Calculated properties

Ag3AsS3 (space group R3c), -3.6% biaxial strain in the (0001) plane by GGA-PBEsol -> calculated direct gap Eg,dir 1.157 eV; vs experimental value: unstrained Ag3AsS3 (R3c): smallest direct gap 2.17 eV (optical absorption)
YSc3Al2N6 (space group P-3m1) by r²SCAN -> energy difference ΔE with respect to the P3m1 arrangement having 17% dissimilar-atom pairs 3.099 meV atom⁻¹
V2CO (space group P-6m2) by GGA-PBE -> cell volume per atom 9.1 Å^3/atom
HgTe (space group F-43m), +1.6% uniaxial strain along [110], other dimensions held by TASK -> calculated energy band gap 0.00 eV; vs experimental value: unstrained HgTe (F-43m): band gap 0 eV (a semimetal, at an unstated temperature)